| Crystal | Space group | Case | Method | Remark | Result | observed |
|---|---|---|---|---|---|---|
| Sr2ZrTiO6 | Fm-3m, #225 | - | RPBE | - | calculated band gap 2.55 eV | - |
| face-centered cubic Co | - | - | PBEsol | - | density of states within about 0.2 eV of the Fermi level 1.139 states/eV per atom; mean Fermi velocity 3.766 10⁵ m/s; spin polarisation near the Fermi level -74.10 %; largest spin moment on one atom 1.631 μB | Co (cubic close-packed (fcc), nanocrystalline, Fm-3m): ordered moment = 1.8 μB (film, 21.6 nm, for Co, 300 K, SQUID magnetometry) |
| ordered Zr0.5Ti0.5O2 | P2_1, #4 | - | SevenNet-0 (machine-learned potential) | - | volume 11.1 Å³/atom | - |
| Ag3Ga3Sn2 | Pmm2, #25 | - | PBE+SOC | doubtful | density of states within about 0.2 eV of the Fermi level 0.389 states/eV per atom | - |
| CoNi2Cu2 | R-3m | -1% biaxial strain in the (0001) plane | PBEsol | - | volume 10.6 Å³/atom | - |
| Cu6FeGeS8 | F-43m | -1.6% biaxial strain in the (001) plane | PBEsol | - | volume 17.2 Å³/atom | - |
| rorisite (CaFCl) | P4/nmm, #129 | +3.6% biaxial strain in the (100) plane | GW (G₀W₀@PBE) | - | calculated band gap 8.33 eV | - |
| CrMoO6 | - | sheet, -0.5% biaxial strain in its plane | r2SCAN | doubtful | electron affinity 7.77 eV | - |
| CsSrBr3 | P1, #1 | at 4 GPa | PBE+D3(BJ) | doubtful | hole mass (harmonic mean over directions) 1.410 m_e | - |
| MgCuPI | P4/mmm | - | PBEsol+SOC | - | density of states within about 0.2 eV of the Fermi level 0.602 states/eV per atom | - |
| ordered In0.75Sc0.25N | R3m, #160 | - | CHGNet 0.3.0 (machine-learned potential) | - | bulk modulus 106 GPa | - |
| SbFeO3 | R3c, #161 | +1% biaxial strain in the (0001) plane | LDA+U | - | net magnetic moment 0.00 μB/atom | - |
| Cr2Se3O9 | P63/m | - | r2SCAN | - | net magnetic moment 0.00 μB/atom | - |
| AlB5N3P3 | Amm2, #38 | - | LDA | - | mean electron effective mass 0.16 m_e | - |
| LiHgSnSb2 | P-4m2, #115 | - | PBEsol | - | density of states within about 0.2 eV of the Fermi level 0.300 states/eV per atom | - |
| Ni2Cu3Al5 | P4/mmm, #123 | - | PBE | doubtful: the k-mesh, or the interpolation on it, may be too coarse | density of states within about 0.2 eV of the Fermi level 0.308 states/eV per atom | - |